Y2ScAlO6 (11-20) in P-6m2, 7.0 Å thick by HSE03 → calculated energy gap 4.3 eV
rhombohedral bismuth in R-3m by PBEsol+D3(BJ) → calculated energy gap 0.0 eV [experiment: smallest direct gap 0.01 eV (0 K, L-point gap of a semimetal, indirect band overlap)]
InS in P63/mmc, sheet, 2 layers by HSE06@PBE → calculated energy gap 2.2 eV [experiment: bulk InS (orthorhombic, Pnnm): band gap 1.9 eV]
WS2 in P63/mmc by LDA → calculated energy gap 0.8 eV [experiment: band gap 1.35 eV (layer-type)]
CuInSe2 (copper indium diselenide) in R3m, (11-20) surface, 4.2 Å thick by PBE → calculated energy gap 1.2 eV [experiment: bulk CuInSe2 (phase not stated): band gap 1.05 eV (single crystal, 4.2 K, exciton energy plus 5.1 meV binding energy, Se-annealed, photoluminescence)]
LaYO3 in P3m1, (11-20) surface, 7.6 Å film by HSE06@PBE → calculated energy gap 4.3 eV
NaAgSc2Te2Se2 in P4/mmm by MS2 → calculated energy gap 0.0 eV
orthorhombic GeS in Pnma, sheet, 3 layers by optB88-vdW → calculated energy gap 1.4 eV [experiment: GeS (Pnma): band gap 1.6 eV (nanostructure, 60 layers, absorption edge)]